Calculated properties

Au3KS2 (P-3m1) by r²SCAN → average volume per atom 27.1 Å³/atom
Co3In2Sn (P6/mmm) by r²SCAN → average volume per atom 17.6 Å³/atom
alpha-BiI by r2SCAN+D4 → average volume per atom 41.3 Å³/atom [experimental value: volume 39.31 Å³/atom (diffraction)]
As2La2Rh (P6_3/mmc) by r²SCAN → average volume per atom 25.1 Å³/atom
Ba2CuO4Pd (Pmmm) by r²SCAN → average volume per atom 15.5 Å³/atom
F6Li2RbY (Pmma) by r²SCAN → average volume per atom 12.6 Å³/atom
Cs2UI4Br2 (I4/mmm) by r2SCAN+rVV10 → average volume per atom 43.1 Å³/atom
BCsK2P2 (I4/mmm) by r2SCAN+rVV10 → average volume per atom 33.5 Å³/atom
K2TcBr6 (Fm-3m) by r2SCAN+rVV10 → average volume per atom 30.3 Å³/atom
Cs3F9Mo2 (R3m) by r2SCAN+U → average volume per atom 20.0 Å³/atom
Li7SbTe2 (I4/mmm) by r2SCAN+rVV10 → average volume per atom 20.6 Å³/atom
ZnInSnN3 (Cc) by r²SCAN → average volume per atom 14.2 Å³/atom
Co4Fe5Ge3O16 (C2) by r²SCAN → average volume per atom 10.3 Å³/atom
F2O3V2 (Cmmm) by r2SCAN+rVV10 → average volume per atom 11.9 Å³/atom
Ba2LaOsO6 (R-3) by PBE0 → average volume per atom 15.7 Å³/atom
F6MnPd2 (P2) by r2SCAN+U → average volume per atom 13.4 Å³/atom
Ag3CsP2Tl2 (R-3m) by r2SCAN+rVV10 → average volume per atom 25.7 Å³/atom
LaO6Ra2Ta (P-3m1) by r2SCANh → average volume per atom 20.4 Å³/atom
Ba2CaWO6 (I4/m) by r2SCANh → average volume per atom 14.8 Å³/atom [experimental value: volume 14.81 Å³/atom (diffraction)]
Na2Cu2SeS (P-6m2) by r²SCAN → average volume per atom 18.8 Å³/atom
HfRe4Zr (P-3m1) by r²SCAN → average volume per atom 17.2 Å³/atom
Ba2SrTe4 (C2/m) by r2SCAN+rVV10 → average volume per atom 41.5 Å³/atom
Al2BaH8 (R-3m) by r²SCAN → average volume per atom 13.2 Å³/atom
B2BeFe6 (I4/mcm) by r²SCAN → average volume per atom 9.5 Å³/atom